Calculated properties

According to PBEsol, at 300 K with vibrations, Li4Ni3Zn3 [R3m, No. 160] has a volume at 300 K with vibrations by PBEsol of 12.21 Å³ per atom. At the PBEsol, at 300 K with vibrations level, Dy3InN [Pm-3m, No. 221] shows a volume at 300 K with vibrations by PBEsol of 21.63 Å³ per atom. Experiment gives it a volume of 21.92 Å³/atom (diffraction). At the PBEsol, at 300 K with vibrations level, SrTa2S4 [Imm2, No. 44] shows a volume at 300 K with vibrations by PBEsol of 20.60 Å³ per atom. At the PBEsol, at 300 K with vibrations level, ThRu4Sb12 [Im-3, No. 204] shows a volume at 300 K with vibrations by PBEsol of 23.47 Å³ per atom.